First-principles data

According to PET-OMat-S (machine-learned potential), ThSi2-type YSi2 (remark: without LO-TO splitting) has an ω_max(Γ) of 392 1/cm.
According to PET-MAD-S 1.6 (machine-learned potential), ordered In0.4Al0.6As in Imm2 (remark: without LO-TO splitting) has an ω_max(Γ) of 352 1/cm.
At the PET-OMat-S (machine-learned potential) level, AlMoTi2C2 in P63mc (remark: without LO-TO splitting) shows an ω_max(Γ) of 653 1/cm.
According to PET-OMat-S (machine-learned potential), CuAuSb2 in Amm2 (remark: without LO-TO splitting) has an ω_max(Γ) of 164 1/cm.
According to HISS+SOC, AgMgCsS2 in Cmme (+3% biaxial strain parallel to (010)) (remark: without LO-TO splitting) has an ω_max(Γ) of 375 1/cm.
According to r2SCAN, Hf3Si2 in P4/mbm (-3% biaxial (110) strain at constant perpendicular cell length) (remark: without LO-TO splitting) has an ω_max(Γ) of 470 1/cm.
According to WC, LuBaO6Br in P312 (remark: without LO-TO splitting) has an ω_max(Γ) of 574 1/cm.
At the LDA level, Mg2Si in Fm-3m (remark: without LO-TO splitting) shows an ω_max(Γ) of 288 1/cm. When it is measured, the highest zone-centre phonon is 266.9 cm⁻¹ (300 K, infrared-active TO mode).
At the PET-MAD-S 1.6 (machine-learned potential) level, HgCu2GeSSe3 in Cm (remark: without LO-TO splitting) shows an ω_max(Γ) of 316 1/cm.
According to r2SCAN, Al3PAsSb in Cm (at 0.5 GPa) (remark: without LO-TO splitting) has an ω_max(Γ) of 421 1/cm.
According to r2SCAN, SrRbH2F in P4/mmm (remark: without LO-TO splitting) has an ω_max(Γ) of 1114 1/cm.
At the PBEsol level, AlWTi in I4mm (remark: without LO-TO splitting) shows an ω_max(Γ) of 341 1/cm.
At the HSE06 level, CuIr2Ag in P4/mmm (remark: without LO-TO splitting) shows an ω_max(Γ) of 231 1/cm.
According to Stillinger-Weber (force field), ordered HgS0.25Se0.25Te0.5 in P3m1 (remark: without LO-TO splitting) has an ω_max(Γ) of 323 1/cm.
According to r2SCAN, InAuAt4 in I-4 (remark: without LO-TO splitting) has an ω_max(Γ) of 150 1/cm.
According to r2SCAN+D3(BJ), ordered Ba0.5Sr0.5ZnOS in P3m1 (remark: without LO-TO splitting) has an ω_max(Γ) of 618 1/cm.
At the r2SCAN level, Sc3K3Se2STe3 in Cm (uniaxial strain ε = +1.6% along [100]) (remark: without LO-TO splitting) shows an ω_max(Γ) of 270 1/cm.
At the r2SCAN level, Ca4PCl5 in C2/m (-2% uniaxial strain along [100]) (remark: without LO-TO splitting) shows an ω_max(Γ) of 311 1/cm.
According to r2SCAN, In4IrPdLa2 in Amm2 (remark: without LO-TO splitting) has an ω_max(Γ) of 151 1/cm.
According to HSE12, NiIr in Pm-3m (fixed IrAl cell) (remark: doubtful; without LO-TO splitting) has an ω_max(Γ) of 220 1/cm.
According to r2SCAN, H4PbNCl3 in R3 (remark: without LO-TO splitting) has an ω_max(Γ) of 3420 1/cm.
According to PBEsol, VGdO4 in P4/nbm (remark: without LO-TO splitting) has an ω_max(Γ) of 800 1/cm. As measured, VGdO4 (I41/a) has a highest zone-centre phonon of 830 cm⁻¹ (Raman).
At the MACE-MPA-0 (machine-learned potential) level, BiSrPO6 in P312 (remark: without LO-TO splitting) shows an ω_max(Γ) of 652 1/cm.
According to r2SCAN, TlCsGeCl5Br in Imm2 (remark: without LO-TO splitting) has an ω_max(Γ) of 300 1/cm.
According to PBEsol, InCu4Ca in F-43m (uniaxial strain ε = +1.5% along [001]) (remark: without LO-TO splitting) has an ω_max(Γ) of 258 1/cm.
According to GFN1-xTB (tight binding), Ga5AlN6 in R3 (remark: without LO-TO splitting) has an ω_max(Γ) of 500 1/cm.
At the SG4 level, GaZrSc2 in P4/mmm (remark: without LO-TO splitting) shows an ω_max(Γ) of 212 1/cm.
According to r2SCAN+D3(BJ), epsilon-InSe in P-6m2 (uniaxial strain ε = -2% along [0001]) (remark: without LO-TO splitting) has an ω_max(Γ) of 229 1/cm. In experiments on unstrained InSe (P-6m2), the highest zone-centre phonon is 226 cm⁻¹ (Raman scattering).
According to HSE06, MnBa2TeO6 in Fm-3m (remark: not the ground state; without LO-TO splitting) has an ω_max(Γ) of 715 1/cm.
At the SevenNet-l3i5 (machine-learned potential) level, Rh4Ga3Ge in P4/mmm (remark: without LO-TO splitting) shows an ω_max(Γ) of 210 1/cm.
At the PET-OMAD-S (machine-learned potential) level, ZnCu2Au in I4/mmm (remark: without LO-TO splitting) shows an ω_max(Γ) of 201 1/cm.
According to PET-OMat-S (machine-learned potential), Pd2PtMg in P4/mmm (+1% biaxial strain parallel to (001)) (remark: without LO-TO splitting) has an ω_max(Γ) of 257 1/cm.